Simulation summary

Formula; Symmetry; Theory; V/N [Å3/atom]; experimental value
LuNi5; P6/mmm; r2SCAN; 13; volume = 13.39 Å³/atom (diffraction)
KTaO3; Pm-3m; r2SCAN; 13; volume = 12.69 Å³/atom (298 K, diffraction)
GdFe15InSi15O48; P1; r²SCAN+U; 11; -
GdSiS3; P2_1/c; r2SCAN; 22; -
Ni5Fe4S4; I4/m; r2SCAN; 14; -
Mo7S13; Pmma; r²SCAN+D4; 19; -
Ca15LaHf15AsO48; P1; r2SCAN; 13; -
lithium strontium orthosilicate (Li2SrSiO4); I-42m; r2SCAN; 11; -